DFT results

* YSc2InAs4 (I4/mmm): r²SCAN minimum optical phonon frequency ω_min at the Γ point (imaginary modes negative) 26.35 cm-1
* 3R-WS2 (#160), -2% biaxial strain parallel to (10-10): GFN1-xTB (tight binding) minimum optical phonon frequency ω_min at the Γ point (imaginary modes negative) 311.1 cm-1
* ScYN2 (#123): r²SCAN minimum optical phonon frequency ω_min at the Γ point (imaginary modes negative) -119.5 cm-1
* SrBiO2Cl (Cmcm): DFT-LDA minimum optical phonon frequency ω_min at the Γ point (imaginary modes negative) 83.92 cm-1
* TaZrN2 (#187), uniaxially strained by -0.75% along [11-20]: GGA-PBE minimum optical phonon frequency ω_min at the Γ point (imaginary modes negative) 134.9 cm-1
* fluorite CdF2, uniaxially strained by -1.5% along [110]: GGA-PBEsol minimum optical phonon frequency ω_min at the Γ point (imaginary modes negative) 212.8 cm-1, average ε_∞ 2.866, polarization-averaged long-wavelength refractive index 1.693; vs observed: unstrained CdF2 (C1 (fluorite), Fm-3m): refractive index 1.56 (at 589 nm); unstrained CdF2 (fluorite, Fm-3m): electronic permittivity 2.4 (80 K)
* ordered Cd0.5Hg0.5S (#115), -0.75% biaxial strain parallel to (001): GGA-PBE minimum optical phonon frequency ω_min at the Γ point (imaginary modes negative) 34.95 cm-1
* Mo5WN6 (#12): PET-OMat-S (machine-learned potential) minimum optical phonon frequency ω_min at the Γ point (imaginary modes negative) 127.5 cm-1
* ZnCl2 (#166): rev-vdW-DF2 minimum optical phonon frequency ω_min at the Γ point (imaginary modes negative) 119.7 cm-1
* WO3 (#129), -0.75% biaxial strain parallel to (001): PET-OMat-S (machine-learned potential) minimum optical phonon frequency ω_min at the Γ point (imaginary modes negative) -83.66 cm-1
* SnPtCdLi (#216): MACE-MPA-0 (machine-learned potential) minimum optical phonon frequency ω_min at the Γ point (imaginary modes negative) 94.76 cm-1
* Ni2PdRuSi4 (#6): SevenNet-l3i5 (machine-learned potential) (remark: doubtful: it relaxed to a cell whose proportions differ from the given one's by over 8%) minimum optical phonon frequency ω_min at the Γ point (imaginary modes negative) 103.2 cm-1
* InI (#63): r²SCAN minimum optical phonon frequency ω_min at the Γ point (imaginary modes negative) 18.01 cm-1
* MgCdZn2Se4 (Pm): GGA-PBEsol minimum optical phonon frequency ω_min at the Γ point (imaginary modes negative) 37.36 cm-1
* AlLaO3 (#156): GGA-PBEsol minimum optical phonon frequency ω_min at the Γ point (imaginary modes negative) 109.5 cm-1, average ε_∞ 4.673, polarization-averaged long-wavelength refractive index 2.162, extraordinary minus ordinary refractive index -0.111; vs observed: AlLaO3 (R-3c): refractive index 2 (single crystal, at 611 nm); AlLaO3 (perovskite, R-3c): electronic permittivity 4.51 (single crystal, FTIR reflectivity with factorized TO-LO fit)
* SbGa3N4 (#6): PET-MAD-S 1.6 (machine-learned potential) minimum optical phonon frequency ω_min at the Γ point (imaginary modes negative) 102.9 cm-1
* InTlP2 (#160), +2% biaxial strain parallel to (11-20): GGA-PBE minimum optical phonon frequency ω_min at the Γ point (imaginary modes negative) 44.75 cm-1
* wurtzite CuCl, uniaxially strained by +2% along [1-100]: PET-OMat-S+D3(BJ) (machine-learned potential) minimum optical phonon frequency ω_min at the Γ point (imaginary modes negative) 28.12 cm-1
* Zr2YCsO6 (#123): PET-OMat-S (machine-learned potential) minimum optical phonon frequency ω_min at the Γ point (imaginary modes negative) -161.0 cm-1
* ZnSiN2 (P3m1), +3% biaxial strain in the (11-20) plane, other dimensions held: GGA-PBE minimum optical phonon frequency ω_min at the Γ point (imaginary modes negative) 164.6 cm-1
* Al3P2As (P3m1): r²SCAN minimum optical phonon frequency ω_min at the Γ point (imaginary modes negative) 83.93 cm-1, average ε_∞ 7.602
* InSc2N3 (#164): PET-MAD-S 1.6 (machine-learned potential) minimum optical phonon frequency ω_min at the Γ point (imaginary modes negative) 134.3 cm-1
* ordered Sc0.5Ga0.5N (#123): PET-MAD-S 1.6 (machine-learned potential) minimum optical phonon frequency ω_min at the Γ point (imaginary modes negative) 110.0 cm-1
* InGaAlP3 (Imm2): GFN1-xTB (tight binding) minimum optical phonon frequency ω_min at the Γ point (imaginary modes negative) 66.54 cm-1
* ordered AuBr0.5I0.5 (#38): PBE+D3(BJ) minimum optical phonon frequency ω_min at the Γ point (imaginary modes negative) 45.44 cm-1
* cubic ReO3: BLYP+U minimum optical phonon frequency ω_min at the Γ point (imaginary modes negative) 326.1 cm-1
* BiSbS2I2 (#31), uniaxially strained by +1% along [100]: PBE+D3(BJ) minimum optical phonon frequency ω_min at the Γ point (imaginary modes negative) 28.52 cm-1
* BiSbTe3 (#5): SevenNet-l3i5 (machine-learned potential) (remark: doubtful: it relaxed to a cell whose proportions differ from the given one's by over 8%) minimum optical phonon frequency ω_min at the Γ point (imaginary modes negative) 26.54 cm-1
* cubic SnK2Br6, -0.5% biaxial strain parallel to (110): PET-MAD-S 1.6 (machine-learned potential) minimum optical phonon frequency ω_min at the Γ point (imaginary modes negative) -31.72 cm-1
* Cd4S3Se (Pmm2), +0.8% biaxial strain in the (001) plane: GGA-PBE minimum optical phonon frequency ω_min at the Γ point (imaginary modes negative) 42.82 cm-1
* ordered Cd0.5Hg0.5S0.5Se0.5 (#156), +2% biaxial strain parallel to (0001), zero out-of-plane strain: DFT-LDA minimum optical phonon frequency ω_min at the Γ point (imaginary modes negative) 31.63 cm-1
* AcH2 (#225): SevenNet-l3i5 (machine-learned potential) minimum optical phonon frequency ω_min at the Γ point (imaginary modes negative) 703.7 cm-1